Calculated properties

DFT (PBEsol) run on palladium sulfide Pd4S (P-421c, #114), (100) face, 7.7 Å film finished: workfunction = 5.00 eV
DFT (r2SCAN) run on Li2O (Fm-3m), (111) surface, 7.9 Å film finished: calculated E_g = 3.46 eV; vs experiment: bulk Li2O (Fm-3m): band gap = 8.0 eV
DFT (r2SCAN) run on cobalt nickel silicide CoNi3Si2 (Pmc21, #26) finished: a-axis lattice constant = 3.647 Å, b = 7.005 Å, lattice parameter c = 4.972 Å
PBE+D3 run on InGaZnO4 (R3m), neutral In interstitial, under +0.8% of biaxial strain in the (0001) plane (on the ordered crystal's own axes), 28-atom cell, from the pure elements (remark: doubtful: it includes the strain energy of another functional's geometry) finished: ΔE_f = 4.88 eV